Calculated properties

1. rock-salt TiC in Fm-3m: PET-OMat-S (machine-learned potential) polycrystalline shear modulus in the Voigt-Reuss-Hill approximation 161.0 GPa, E_VRH 395.0 GPa, elastic tensor component C11 482.2 GPa, elastic tensor component C12 120.5 GPa, elastic tensor component C44 149.0 GPa, ν_VRH 0.227 [expt.: shear modulus 182 GPa (cubic, polycrystal, 293 K), Young's modulus 450 GPa (fcc), C11 500 GPa, C12 113 GPa (NaCl structure), C44 175 GPa (NaCl structure), Poisson's ratio 0.19 (bulk value)]
2. gallium nitride, in the unit cell of AlN: MACE-MPA-0 (machine-learned potential) polycrystalline shear modulus in the Voigt-Reuss-Hill approximation 93.52 GPa, E_VRH 246.6 GPa, elastic tensor component C11 381.2 GPa, elastic tensor component C12 188.8 GPa, elastic tensor component C13 135.7 GPa, elastic tensor component C33 359.3 GPa [expt.: unstrained GaN (P63mc): Young's modulus 320 GPa, C11 390 GPa (298 K); unstrained GaN (hexagonal, P63mc): shear modulus 121 GPa (Voigt average of measured single-crystal stiffnesses); unstrained GaN (wurtzite, P63mc): C12 145 GPa, C13 106 GPa (single crystal, bulk), C33 398 GPa]
3. Ni5Pd3 in I4/mmm: MEAM (force field) polycrystalline shear modulus in the Voigt-Reuss-Hill approximation 71.45 GPa, E_VRH 190.2 GPa, elastic tensor component C11 303.1 GPa, elastic tensor component C12 105.1 GPa, elastic tensor component C13 156.8 GPa, elastic tensor component C33 240.9 GPa
4. B2 AuCd in Pm-3m: PET-OMat-S (machine-learned potential) polycrystalline shear modulus in the Voigt-Reuss-Hill approximation 11.10 GPa, E_VRH 31.95 GPa, elastic tensor component C11 88.17 GPa, elastic tensor component C12 86.44 GPa, elastic tensor component C44 32.98 GPa, ν_VRH 0.439 [expt.: C11 90.3 GPa (bcc, single crystal, ordered), C12 82.9 GPa (bcc, single crystal, ordered), C44 43.9 GPa (bcc, ordered, single crystal)]
5. YScAl2N4 in P2/m: LDA polycrystalline shear modulus in the Voigt-Reuss-Hill approximation 137.0 GPa, E_VRH 341.9 GPa
6. rock-salt SnSe in Fm-3m: r²SCAN (remark: doubtful) polycrystalline shear modulus in the Voigt-Reuss-Hill approximation 32.33 GPa, E_VRH 80.85 GPa, elastic tensor component C44 20.04 GPa, ν_VRH 0.250, polycrystalline longitudinal elastic wave velocity vl 4.011 km s⁻¹, polycrystalline transverse sound velocity 2.315 km s⁻¹ [expt.: SnSe (Pnma): transverse speed of sound 1250 m/s (ultrasonic pulse echo); SnSe (α, Pnma): shear modulus 16 GPa, Young's modulus 39 GPa, Poisson's ratio 0.22, longitudinal speed of sound 2717 m/s]
7. GeBrI in P3m1: rev-vdW-DF2 polycrystalline shear modulus in the Voigt-Reuss-Hill approximation 10.29 GPa, E_VRH 25.99 GPa, elastic tensor component C11 44.28 GPa, elastic tensor component C12 12.12 GPa, elastic tensor component C13 9.63 GPa
8. NiZnTe2 in R3m: MACE-MPA-0 (machine-learned potential) polycrystalline shear modulus in the Voigt-Reuss-Hill approximation 17.23 GPa, E_VRH 46.61 GPa, elastic tensor component C11 84.11 GPa, elastic tensor component C12 47.08 GPa, elastic tensor component C13 34.07 GPa, elastic tensor component C33 78.88 GPa
9. ordered Cd0.5Zn0.5Te in P3m1: PBEsol polycrystalline shear modulus in the Voigt-Reuss-Hill approximation 17.50 GPa, E_VRH 46.42 GPa, elastic tensor component C11 67.42 GPa, elastic tensor component C12 33.88 GPa, elastic tensor component C13 28.30 GPa
10. WSn2 in P6222: PBE polycrystalline shear modulus in the Voigt-Reuss-Hill approximation 65.79 GPa, E_VRH 169.0 GPa, elastic tensor component C11 214.5 GPa, elastic tensor component C12 70.16 GPa, elastic tensor component C13 91.51 GPa, elastic tensor component C33 244.5 GPa
11. YLuAl2O6 in P21/c: SevenNet-l3i5 (machine-learned potential) polycrystalline shear modulus in the Voigt-Reuss-Hill approximation 61.65 GPa, E_VRH 160.2 GPa, ν_VRH 0.299, polycrystalline longitudinal elastic wave velocity vl 6.182 km s⁻¹, polycrystalline transverse sound velocity 3.308 km s⁻¹, elastic-constant Debye temperature TD 477.9 K
12. CdCl2-type nickel chloride: rVV10 polycrystalline shear modulus in the Voigt-Reuss-Hill approximation 16.30 GPa, E_VRH 41.88 GPa, elastic tensor component C11 96.00 GPa, elastic tensor component C12 29.30 GPa, elastic tensor component C13 12.40 GPa, elastic tensor component C33 34.51 GPa
13. GdSc3O6 in Cm: MACE-MPA-0 (machine-learned potential) polycrystalline shear modulus in the Voigt-Reuss-Hill approximation 37.68 GPa, E_VRH 101.6 GPa
14. ZrMoSi2 in Pmm2: SevenNet-l3i5 (machine-learned potential) (remark: doubtful: it relaxed to a cell whose proportions differ from the given one's by over 8%) polycrystalline shear modulus in the Voigt-Reuss-Hill approximation 54.60 GPa, E_VRH 144.2 GPa, ν_VRH 0.321, polycrystalline longitudinal elastic wave velocity vl 5.871 km s⁻¹, polycrystalline transverse sound velocity 3.015 km s⁻¹, elastic-constant Debye temperature TD 392.4 K
15. Ga2AlN3 in P3m1: PBEsol polycrystalline shear modulus in the Voigt-Reuss-Hill approximation 110.2 GPa, E_VRH 277.6 GPa, elastic tensor component C11 375.8 GPa, elastic tensor component C12 118.5 GPa, elastic tensor component C13 85.19 GPa
16. Zr5Al2C3 in R-3m: SevenNet-l3i5 (machine-learned potential) polycrystalline shear modulus in the Voigt-Reuss-Hill approximation 73.25 GPa, E_VRH 184.9 GPa, elastic tensor component C11 237.3 GPa, elastic tensor component C12 86.10 GPa, elastic tensor component C13 81.03 GPa, elastic tensor component C33 198.3 GPa
17. FeCo2Ni3 in P2/m: MACE-MPA-0 (machine-learned potential) polycrystalline shear modulus in the Voigt-Reuss-Hill approximation 105.6 GPa, E_VRH 271.1 GPa
18. Al4Ge in R-3m: MACE-MPA-0 (machine-learned potential) polycrystalline shear modulus in the Voigt-Reuss-Hill approximation 12.03 GPa, E_VRH 33.30 GPa, elastic tensor component C11 75.89 GPa, elastic tensor component C12 51.16 GPa, elastic tensor component C13 33.15 GPa, elastic tensor component C33 57.16 GPa
19. marcasite-type ruthenium diphosphide: PBE polycrystalline shear modulus in the Voigt-Reuss-Hill approximation 138.9 GPa, E_VRH 334.8 GPa, ν_VRH 0.205, polycrystalline longitudinal elastic wave velocity vl 7.811 km s⁻¹, polycrystalline transverse sound velocity 4.760 km s⁻¹
20. ordered NiS0.5Se0.5 in P3m1: SevenNet-0 (machine-learned potential) polycrystalline shear modulus in the Voigt-Reuss-Hill approximation 10.21 GPa, E_VRH 29.36 GPa, elastic tensor component C11 86.45 GPa, elastic tensor component C12 73.05 GPa, elastic tensor component C13 66.02 GPa, elastic tensor component C33 139.3 GPa
21. MgZnSi2O6 in R3: SevenNet-l3i5 (machine-learned potential) polycrystalline shear modulus in the Voigt-Reuss-Hill approximation 91.54 GPa, E_VRH 235.9 GPa, elastic tensor component C11 398.0 GPa, elastic tensor component C12 151.3 GPa, elastic tensor component C13 73.94 GPa, elastic tensor component C33 309.0 GPa
22. HgZnSeTe in R3m: Stillinger-Weber (force field) polycrystalline shear modulus in the Voigt-Reuss-Hill approximation 19.13 GPa, E_VRH 51.47 GPa, elastic tensor component C11 77.24 GPa, elastic tensor component C12 41.55 GPa, elastic tensor component C13 42.50 GPa, elastic tensor component C33 94.39 GPa
23. In3P2As in P3m1: r²SCAN polycrystalline shear modulus in the Voigt-Reuss-Hill approximation 32.39 GPa, E_VRH 83.25 GPa, elastic tensor component C11 114.8 GPa, elastic tensor component C12 42.98 GPa, elastic tensor component C13 35.70 GPa
24. Sc2InAlN4 in P4/mmm: PET-OMAD-S (machine-learned potential) polycrystalline shear modulus in the Voigt-Reuss-Hill approximation 129.8 GPa, E_VRH 318.4 GPa, elastic tensor component C11 408.9 GPa, elastic tensor component C12 81.91 GPa, elastic tensor component C13 116.9 GPa, elastic tensor component C33 304.2 GPa